Computed values

We ran HISS on Ta3NbCr2 (space group P4/mmm) and found that its computed band gap Eg is 0.00 eV.

We ran r2SCAN on Pb3SiGe4 (space group Pmm2) and found that its average bond length from Si to its 4 closest atoms is 2.546 Å.

When RbMgBiBr6 (space group P312) is calculated with PET-OMat-S (machine-learned potential), the formation energy per atom is -1.39 eV atom⁻¹.

We ran vdW-DF3-opt2 on Ca4Au4AsP3 (space group Imm2) and found that its mean atomic volume is 21.0 A^3/atom.

When InAl5P4As2 (space group P3m1) is calculated with HSE06, the computed band gap Eg is 1.27 eV.

When Ba4SrO5 (space group I4/m) is calculated with rigid-ion Morse (force field), the bulk modulus B0 is 60 GPa.

When Cs3RbTe2 (space group P-4m2) (+0.75% biaxial strain in the (001) plane) is calculated with r2SCAN, the mean atomic volume is 58.6 A^3/atom.

We ran r2SCAN on CoFe7 (space group Fm-3m) and found that its mean density of states in a window of roughly ±0.2 eV centred on EF is 0.873 states/eV per atom, its electron spin polarization in an energy window around EF is -69.43 % and its maximum site-projected spin moment is 2.903 Bohr magnetons.

Experiment gives CuSbS2 (Pnma) a formation enthalpy of -126.9 kJ/mol (powder, 298 K, EMF with a Cu+ solid electrolyte). We ran HSE06+D3(BJ) on chalcostibite CuSbS2 and found that its formation energy per atom is -0.41 eV atom⁻¹.

When Sc2HfCo3 (space group P4/mmm) is calculated with PBEsol+DMFT, the maximum long-time d-shell magnetic moment in the paramagnetic phase is 0.349 Bohr magnetons, the largest instantaneous d-electron local moment is 1.454 Bohr magnetons and the quasiparticle mass renormalization is 1.632.

We ran HSE12s on Ba2Zn2Sb2O (space group P63/mmc) (on the lattice of Sr2Zn2Sb2O) and found that its computed band gap Eg is 0.91 eV.

When CrB-type YGe (space group Cmcm) (+0.8% biaxial strain in the (001) plane) is calculated with PBEsol, the lowest zone-centre optic mode frequency (negative when imaginary) is 105.7 cm^-1.

When Mg4ZnS2Se3 (space group Imm2) (-1.5% biaxial strain in the (001) plane) is calculated with HSE06, the computed lowest direct band-gap energy E_dir is 3.603 eV.

We ran HSE06 on MnGeF6 (space group P-1) and found that its me* is 0.57 m_0.

When TiSi3C4 (space group Cm) is calculated with r2SCAN+D3(BJ)-ATM, the mean atomic volume is 10.9 A^3/atom.

We ran AM05 on K2CaCdSb2 (space group P-4m2) and found that its me* is 0.12 m_0.

We ran HSE06 on HfTaV4 (space group F-43m) and found that its computed band gap Eg is 0.00 eV.

We ran PBEsol+D3 on K2NaAuO (space group P4/mmm) and found that its me* is 0.31 m_0.

We ran r2SCAN on Ca2Pd2Ag (space group Immm) and found that its a-axis lattice constant is 4.486 Å, its b-axis length is 5.776 Å, its c-axis lattice parameter is 8.412 Å, its volumetric mass density is 6.108 g/cm3 and its mean NN distance is 2.794 Å.

When YAlN2 (space group P3m1) is calculated with r2SCAN, the mean atomic volume is 14.2 A^3/atom.

When Hf2Ti2CN3 (space group Pmmm) is calculated with LDA (remark: doubtful: it includes the strain energy of another functional's geometry), the formation energy per atom is -1.94 eV atom⁻¹.

We ran MS-PBEl on Sc3Se2S2 (space group C2/m) (+3% biaxial strain in the (001) plane) and found that its mean density of states in a window of roughly ±0.2 eV centred on EF is 0.312 states/eV per atom.

We ran r2SCAN on HfPdCuSn2 (space group I-4m2) and found that its mean atomic volume is 19.3 A^3/atom.

When BaSr2ZnSi2O8 (space group P-3m1) is calculated with r2SCAN, the lowest zone-centre optic mode frequency (negative when imaginary) is 47.82 cm^-1, the mean high-frequency relative permittivity is 3.272, the orientationally averaged refractive index in the long-wavelength limit is 1.809 and the Δn (ne − no) is 0.042.

When Z-phase TaCrN (space group P4/nmm) is calculated with HSE06, the mean atomic volume is 10.9 A^3/atom.

We ran GFN1-xTB (tight binding) on AlB4N5 (space group Imm2) and found that its bulk modulus B0 is 298 GPa.

When NbSiC2 (space group R3m) is calculated with PBEsol, the lowest zone-centre optic mode frequency (negative when imaginary) is 137.2 cm^-1.

When YAgSSe (space group Cmm2) (+1.5% uniaxial strain along [010]) is calculated with r2SCANh, the computed band gap Eg is 1.88 eV.

We ran TM on CsCl-type FeSi and found that its mean density of states in a window of roughly ±0.2 eV centred on EF is 0.312 states/eV per atom and its mean Fermi velocity ⟨vF⟩ is 1.758 10⁵ m/s.

When AuGeAs2 (space group C2/m) (+1.5% biaxial strain in the (010) plane) is calculated with HSE06, the mean density of states in a window of roughly ±0.2 eV centred on EF is 0.275 states/eV per atom, the mean Fermi velocity ⟨vF⟩ is 10.01 10⁵ m/s, the ΔE vs. the undeformed cell is 4.147 meV/atom and the avg. in-plane stress (+ = tension) is 2.079 GPa.

We ran optPBE-vdW on O1-NiO2 (space group P-3m1) (+1.5% uniaxial strain along [1-100]) and found that its mean atomic volume is 10.3 A^3/atom.

We ran DD-RSH-CAM on CsMgBeBr5 (space group P1) and found that its computed lowest direct band-gap energy E_dir is 7.569 eV.